| crystal | symmetry | case | functional | V/N [Å3/atom] | measured |
|---|---|---|---|---|---|
| alpha-molybdenum monoboride | - | +3% strain applied along the [001] axis | PET-OMat-S (machine-learned potential) | 11 | unstrained MoB (I41/amd): volume 10.23 Å³/atom (diffraction) |
| CoNi3Au3In3 | P3m1 | - | r2SCAN meta-GGA | 17 | - |